First-principles data

At the HSE06 level, FeMn2Ta3 (space group P4/mmm) (remark: doubtful: the cell isn't fully relaxed) shows an average DOS within approximately ±0.2 eV of the Fermi level of 0.328 states/eV per atom, a spin polarization P close to the Fermi level of 48.51 % and a largest local magnetic moment (spin contribution) of 2.066 Bohr magnetons.
At the WC level, Al3Ir5 (space group Cmmm) shows an average DOS within approximately ±0.2 eV of the Fermi level of 0.756 states/eV per atom.
At the vdW-DF3-opt2 level, VH (space group Cccm) shows an average DOS within approximately ±0.2 eV of the Fermi level of 0.339 states/eV per atom and a mean Fermi velocity ⟨vF⟩ of 4.185 10⁵ m/s.
According to HSE06, ZrAuCu4 (space group F-43m) (+1.6% biaxial strain in the (111) plane, other dimensions held) has an average DOS within approximately ±0.2 eV of the Fermi level of 0.414 states/eV per atom, an energy relative to the unstrained structure of 7.428 meV/atom and an average in-plane stress (tensile positive) of 5.055 GPa.
According to r2SCAN, Co2ScSi2 (space group I4/mmm) has an average DOS within approximately ±0.2 eV of the Fermi level of 0.419 states/eV per atom, an unscreened plasma energy averaged over polarisation directions of 4.156 eV, a bare in-plane plasma frequency ωp,ab of 3.554 eV, a free-carrier plasma energy in the c direction of 5.152 eV, an orientation-averaged ρλ product of 14.37 10⁻¹⁶ Ω m² and an in-plane ρλ product of 17.67 10⁻¹⁶ Ω m².
According to PBEsol, GaPdZr (space group P-6m2) (at the lattice parameters of NbPdGa) (remark: doubtful) has an average DOS within approximately ±0.2 eV of the Fermi level of 0.471 states/eV per atom.
According to TM, SnSe (space group I4/mmm) (at a pressure of 2 GPa) has an average DOS within approximately ±0.2 eV of the Fermi level of 0.160 states/eV per atom and a mean Fermi velocity ⟨vF⟩ of 5.370 10⁵ m/s.
At the r²SCAN+SOC level, FeCrV2 (space group Fm-3m) shows an average DOS within approximately ±0.2 eV of the Fermi level of 0.343 states/eV per atom.
At the LDA level, In2Cu2Zn2TiZr (space group P-4m2) shows an average DOS within approximately ±0.2 eV of the Fermi level of 0.472 states/eV per atom.
According to r2SCAN, In5PBi2Sb2 (space group R3m) (at the lattice parameters of Ga5PBi2Sb2) has an average DOS within approximately ±0.2 eV of the Fermi level of 0.041 states/eV per atom.
At the r2SCAN level, Ir2SrAs2 (space group I4/mmm) shows an average DOS within approximately ±0.2 eV of the Fermi level of 0.401 states/eV per atom, an unscreened plasma energy averaged over polarisation directions of 4.419 eV, a bare in-plane plasma frequency ωp,ab of 4.152 eV, a free-carrier plasma energy in the c direction of 4.909 eV, an orientation-averaged ρλ product of 15.41 10⁻¹⁶ Ω m² and an in-plane ρλ product of 17.63 10⁻¹⁶ Ω m².
According to WC, MoRbSeO6 (space group P312) (+3% axial strain along [11-20] at fixed cross-section) has an average DOS within approximately ±0.2 eV of the Fermi level of 0.198 states/eV per atom.
According to r²SCAN+SOC, ZnAu2LaGe (space group I-4m2) has an average DOS within approximately ±0.2 eV of the Fermi level of 0.393 states/eV per atom.
At the r2SCAN level, Ti3N2 (space group R-3m) (at the lattice parameters of Hf3N2) shows an average DOS within approximately ±0.2 eV of the Fermi level of 0.529 states/eV per atom.
According to r²SCAN+D3(BJ), MoNb3W4 (space group Cm) (biaxially strained by +1.5% in the (001) plane, cell otherwise fixed) has an average DOS within approximately ±0.2 eV of the Fermi level of 0.482 states/eV per atom, an energy relative to the unstrained structure of 13.17 meV/atom and an average in-plane stress (tensile positive) of 8.355 GPa.
At the HSE12s+SOC level, ZnAu2MgBa (space group I-4m2) shows an average DOS within approximately ±0.2 eV of the Fermi level of 0.391 states/eV per atom.
At the PBEsol level, In4PSb3 (space group R3m) (biaxial ε∥ = -1.5%, (0001) plane) shows an average DOS within approximately ±0.2 eV of the Fermi level of 0.049 states/eV per atom, an energy relative to the unstrained structure of 4.361 meV/atom and an average in-plane stress (tensile positive) of -1.476 GPa.
At the r2SCAN level, RhSrGe3 (space group I4mm) shows an average DOS within approximately ±0.2 eV of the Fermi level of 0.341 states/eV per atom, an unscreened plasma energy averaged over polarisation directions of 4.189 eV, a bare in-plane plasma frequency ωp,ab of 3.933 eV, a free-carrier plasma energy in the c direction of 4.661 eV, an orientation-averaged ρλ product of 18.87 10⁻¹⁶ Ω m² and an in-plane ρλ product of 21.94 10⁻¹⁶ Ω m².
According to optPBE-vdW, MgP3 (space group R-3m) (at the lattice parameters of AlP3) has an average DOS within approximately ±0.2 eV of the Fermi level of 0.387 states/eV per atom.
At the rMS-RPBEl level, GaCo4Y (space group F-43m) (under uniaxial strain of -2% in the [001] direction) shows an average DOS within approximately ±0.2 eV of the Fermi level of 1.093 states/eV per atom, a spin polarization P close to the Fermi level of -49.72 %, a largest local magnetic moment (spin contribution) of 1.303 Bohr magnetons, an energy relative to the unstrained structure of 0.471 meV/atom and an axial stress under uniaxial loading (tensile positive) of -0.435 GPa. In experiments on unstrained GaCo4Y (alloy, P6/mmm), the ordered moment is 0.9 μB (for Co, 293 K, neutron powder diffraction).
According to BEEF-vdW, Ca2Sn3Al (space group Cm) has an average DOS within approximately ±0.2 eV of the Fermi level of 0.507 states/eV per atom.
According to PBEsol, ZnPd5Nb (space group P4/mmm) has an average DOS within approximately ±0.2 eV of the Fermi level of 0.203 states/eV per atom, a GH of 77.82 GPa, a Hill-averaged Young's modulus of 203.5 GPa, a single-crystal elastic constant C11 of 271.2 GPa, a single-crystal elastic constant C12 of 135.5 GPa and a single-crystal elastic constant C13 of 141.8 GPa.
At the r²SCAN+rVV10 level, Zn2Cu2MgSr (space group P-3m1) shows an average DOS within approximately ±0.2 eV of the Fermi level of 0.439 states/eV per atom.
At the AM05 level, Al2Nb2Ti (space group P4/mbm) (at the lattice parameters of TiMo2Al2) shows an average DOS within approximately ±0.2 eV of the Fermi level of 0.729 states/eV per atom.